DFT results

1. BeMg4Te5 (I-4): r2SCAN elastic tensor component C<sub>33</sub> 57.01 GPa, elastic tensor component C<sub>44</sub> 22.94 GPa, Poisson's ratio (Hill) 0.319, longitudinal wave speed c<sub>L</sub> in a polycrystal 4.031 km s⁻¹, transverse acoustic velocity v<sub>T</sub> in polycrystalline form 2.078 km s⁻¹, Debye temperature derived from elastic moduli 220.0 K
2. cadmium(II) selenide (CdSe) (R-3m): r2SCAN+D3(BJ) elastic tensor component C<sub>13</sub> 12.09 GPa, elastic tensor component C<sub>33</sub> 29.26 GPa, elastic tensor component C<sub>44</sub> 8.79 GPa, Poisson's ratio (Hill) 0.317 [experimental value: CdSe (P63mc): Poisson's ratio 0.38 (polycrystal, 295 K, from pulse-echo speeds of sound)]
3. Na<sub>4</sub>SrTe<sub>2</sub>F<sub>2</sub> (P4/mmm): rev-vdW-DF2 harmonic average of the effective mass of holes over crystal directions 1.008 m0
4. titanium yttrium nitride (Ti<sub>6</sub>Y<sub>2</sub>N) (P-3m1), with the lattice vectors of Ti<sub>6</sub>In<sub>2</sub>N: r2SCAN+SOC (remark: doubtful: the average over energy may be far from the value at the Fermi level itself, and can even change the other way) density of electronic states g(E) within roughly 0.2 eV on either side of the Fermi level 0.947 states/eV per atom
5. Co-Ni-Pt compound Co<sub>2</sub>NiPt<sub>2</sub> (R3m), with the lattice vectors of Co<sub>2</sub>NiAl<sub>2</sub>: PBEsol+DMFT largest persistent d-electron local moment in the paramagnet 1.477 Bohr magnetons, largest instantaneous d-electron local moment 1.823 Bohr magnetons, effective mass enhancement 3.914
6. Mg7MnO8 (P4/mmm): SevenNet-l3i5 (machine-learned potential) Voigt–Reuss–Hill shear modulus 83.22 GPa, modulus of elasticity (Hill average) 201.5 GPa, elastic tensor component C<sub>11</sub> 205.5 GPa, elastic tensor component C<sub>12</sub> 76.62 GPa, elastic tensor component C<sub>13</sub> 71.40 GPa, elastic tensor component C<sub>33</sub> 194.8 GPa
7. ZnCu<sub>2</sub>SiTe<sub>3</sub>S (Pc): HSE06 photon energy at which the absorption coefficient reaches 10 μm⁻¹ 2.673 eV, reflectivity R(λ = 589 nm) 28.76 %, RI at 589 nm 3.293, extinction coefficient κ (λ = 589 nm) 0.243, RI at 193 nm 2.108, extinction coefficient κ (λ = 193 nm) 2.255
8. PdCuAsSeS (Cmc2<sub>1</sub>): BEEF-vdW V/N 19.7 Å³ per atom
9. Nb-Mn-Pd compound Nb<sub>3</sub>Mn<sub>2</sub>Pd (P4/mmm): r2SCAN density of electronic states g(E) within roughly 0.2 eV on either side of the Fermi level 0.497 states/eV per atom
10. TaZn7 (Fm-3m): HSEsol theoretical band-gap energy 0.00 eV
11. CsNaLiNiO<sub>2</sub> (I-4m2): AM05 density of electronic states g(E) within roughly 0.2 eV on either side of the Fermi level 0.766 states/eV per atom, spin polarization near E<sub>F</sub> -100 %, maximum spin magnetic moment on a single atom 0.758 Bohr magnetons
12. Na<sub>2</sub>BrI (P4/mmm): PBEsol+D3 Voigt–Reuss–Hill shear modulus 12.19 GPa, modulus of elasticity (Hill average) 31.09 GPa, elastic tensor component C<sub>11</sub> 39.00 GPa, elastic tensor component C<sub>12</sub> 21.41 GPa, elastic tensor component C<sub>13</sub> 8.68 GPa
13. magnesium silver aluminum sulfide (Mg<sub>2</sub>AgAlS<sub>4</sub>) (Aem2): PBEsol formation energy from the elements -1.07 eV atom⁻¹
14. LiPtSn (F-43m): MACE-MPA-0 (machine-learned potential) V/N 20.3 Å³ per atom
15. niobium molybdenum oxide (NbMo<sub>2</sub>O<sub>6</sub>) (P4<sub>2</sub>/mnm): r2SCAN+rVV10 density of electronic states g(E) within roughly 0.4 eV on either side of the Fermi level 0.341 states/eV per atom
16. Ca-Pd-Zn compound Ca<sub>4</sub>Pd<sub>3</sub>Zn (Pmm2): OFR2 (remark: doubtful: it includes the strain energy of another functional's geometry) formation energy from the elements -0.55 eV atom⁻¹
17. TaNb<sub>2</sub>SiC<sub>4</sub> (P3m1), P3m1-ordered, unlike-pair fraction 20%: BEEF-vdW (remark: doubtful: it includes the strain energy of another functional's geometry) energy per atom referenced to the P3m1-ordered phase with 40% unlike pairs 2.052 meV per atom
18. LiLa2TaO6 (P21/c), +3.6% shear strain between [100] and [010]: HSE06 theoretical min. direct gap 5.659 eV, strain energy E<sub>s</sub> 2.412 meV per atom, shearing stress 1.658 GPa
19. ZnLi2GeSe4 (I-42m), using the Li2ZnGeS4 cell parameters: PBEsol (remark: doubtful) electron effective mass m* 0.25 m0
20. niobium(IV) sulfide (NbS<sub>2</sub>) (R-3m), under uniaxial strain of +4.5% in the [1-100] direction: rVV10 density of electronic states g(E) within roughly 0.2 eV on either side of the Fermi level 0.685 states/eV per atom, Fermi-surface average of v<sub>F</sub> 3.931 10⁵ m/s, strain energy E<sub>s</sub> 15.46 meV per atom, tension-positive uniaxial stress 5.368 GPa
21. Sr<sub>2</sub>Ag<sub>2</sub>SeTeF<sub>2</sub> (Cm): PBEsol harmonic average of the effective mass of holes over crystal directions 0.463 m0, Voigt–Reuss–Hill shear modulus 24.81 GPa, modulus of elasticity (Hill average) 64.92 GPa, maximum zone-centre phonon frequency ω<sub>max</sub> of the modelled cell 294.0 1/cm, total energy with respect to the P4mm-ordered phase 3.140 meV per atom, Poisson's ratio (Hill) 0.308
22. Hf-Sc-Cu-Au compound Hf<sub>2</sub>Sc<sub>4</sub>CuAu (Pmmm): PBEsol density of electronic states g(E) within roughly 0.2 eV on either side of the Fermi level 1.030 states/eV per atom
23. CrFePt6 (P4/mmm): PBEsol density of electronic states g(E) within roughly 0.2 eV on either side of the Fermi level 1.247 states/eV per atom, spin polarization near E<sub>F</sub> 27.53 %, maximum spin magnetic moment on a single atom 3.242 Bohr magnetons
24. zirconium niobium chromium nitride (Zr<sub>2</sub>Nb<sub>3</sub>CrN<sub>6</sub>) (P3m1), non-spin-polarized: r2SCAN theoretical band-gap energy 0.00 eV
25. strontium uranium nickel oxide (Sr<sub>2</sub>UNiO<sub>6</sub>) (Fm-3m): EV93 (remark: doubtful) harmonic average of the effective mass of holes over crystal directions 2.023 m0
26. cobalt aluminum silicide (Co<sub>4</sub>Al<sub>3</sub>Si) (P4/mmm), external pressure of 10 GPa: optPBE-vdW V/N 10.9 Å³ per atom
27. RbK3Ga4H4 (Pm): r2SCAN V/N 22.3 Å³ per atom
28. MgCd3Se3Te (Amm2): PBEsol V/N 29.2 Å³ per atom
29. sodium magnesium mercury fluoride (Na<sub>2</sub>MgHgF<sub>6</sub>) (R3), R3-ordered, unlike-pair fraction 46%: r2SCAN V/N 13.4 Å³ per atom
30. IrCo8 (I4/mmm): SOGGA V/N 10.8 Å³ per atom
31. InAl<sub>3</sub>PSb<sub>3</sub> (Pmm2): MACE-MPA-0 (machine-learned potential) (remark: without LO-TO splitting) maximum zone-center phonon frequency (no LO-TO splitting) 341 1/cm
32. rock salt indium monoarsenide (Fm-3m), external pressure of 2 GPa: BLYP density of electronic states g(E) within roughly 0.2 eV on either side of the Fermi level 0.673 states/eV per atom, Fermi-surface average of v<sub>F</sub> 7.465 10⁵ m/s